2H-CuGaO₂ by PBEsol (remark: without LO-TO splitting) → highest optical phonon frequency at Γ 749 1/cm; vs experimental value: CuGaO2 (rhombohedral delafossite, R-3m): highest zone-centre phonon 729 cm⁻¹ (Raman spectroscopy)
LaCoPoO6 (P312), +3% biaxial strain in the (0001) plane by HISS → computed energy band gap 3.28 eV
Ga3AlP2Sb2 (R3m) by SevenNet-0 (machine-learned potential) → elastic stiffness coefficient c44 13.46 GPa, ν_VRH 0.330, Vickers hardness H_V from an empirical formula 2.763 GPa, polycrystalline longitudinal sound velocity 4.016 km/s, S-wave velocity of the polycrystalline material 2.023 km/s, Debye temperature from elastic constants 230.5 K
VCoGe (#194), -1.6% biaxial strain in the (0001) plane by r²SCAN → volume per atom 12.0 Å³/atom
TiNiGe (#62) by SOGGA → volume per atom 13.4 Å³/atom
GeSi₅C₆ (#157) by AFQMC → atomization energy per atom 6.327 eV atom⁻¹
Ca₃ZnO₄ (#6) by MACE-MPA-0 (machine-learned potential) → volume per atom 15.7 Å³/atom
La2InGa (P4/mmm) by PBEsol → enthalpy of formation -0.54 eV atom⁻¹
PtPdCoNi (#74) by EAM (force field) → modulus of rigidity (Hill average) 60.62 GPa, E_Hill 165.9 GPa, highest Γ-point phonon frequency of the simulation cell 275.7 1/cm, ν_VRH 0.368, polycrystalline longitudinal sound velocity 4.633 km/s, S-wave velocity of the polycrystalline material 2.116 km/s
Zr₂Ge (#140) by MACE-MPA-0 (machine-learned potential) → compression modulus 114 GPa
NbAu₂ (#191) by rMS-RPBEl → enthalpy of formation -0.25 eV atom⁻¹
CoCuSn2 (I-4m2) by PBEsol → enthalpy of formation 0.25 eV atom⁻¹